First-principles data

## Pt2Si [I4/mmm], +3.6% biaxial strain in the (110) plane
vdW-DF results
average volume per atom: 17.5 Å3/atom
experiment: unstrained Pt2Si (I4/mmm): volume = 15.49 Å³/atom (diffraction)

## ScAlGa2N4 [R3m], -0.8% biaxial strain in the (0001) plane
PBE results
average volume per atom: 9.8 Å3/atom

## tetragonal NaBiZr2O6 [#99]
PBE results
average volume per atom: 14.7 Å3/atom

## cubic Pt3Zn7 [#229]
PBEsol results
average volume per atom: 16.7 Å3/atom

## trigonal Fe2Ni [#164]
EAM (force field) results
average volume per atom: 11.0 Å3/atom

## A15 V3Al
PBEsol results
average volume per atom: 13.4 Å3/atom

## tetragonal SrCaZr2O6 [#123]
MACE-MPA-0 (machine-learned potential) results
average volume per atom: 14.6 Å3/atom

## trigonal CaMg2Bi2 [#164]
PET-OMAD-S (machine-learned potential) results
average volume per atom: 29.4 Å3/atom
experiment: volume = 29.57 Å³/atom (173 K, diffraction)

## orthorhombic TiSiS2 [#25]
PBE+D3(BJ) results
average volume per atom: 16.4 Å3/atom

## hexagonal LaFe3Si2 [#191]
PBE results
remark: not the ground state
average volume per atom: 14.9 Å3/atom

## TlReS4 [I41/amd], at 2 GPa
revTPSS results
average volume per atom: 27.5 Å3/atom

## hexagonal TiMoS2Te2 [#187], +1% (0001) biaxial strain
LDA results
average volume per atom: 20.9 Å3/atom